α-Gd2S3 by HSE06 hybrid DFT -> atomic volume 22.2 A^3/atom [lab value: volume = 22.06 Å³/atom (293 K, diffraction)]